Computed values

1T-TaSe2 [P-3m1], -2% biaxial strain in the (0001) plane by LDA → mean atomic volume 19.8 Å³/atom [experiment: unstrained TaSe2 (P63/mmc): volume 21.67 Å³/atom (diffraction)]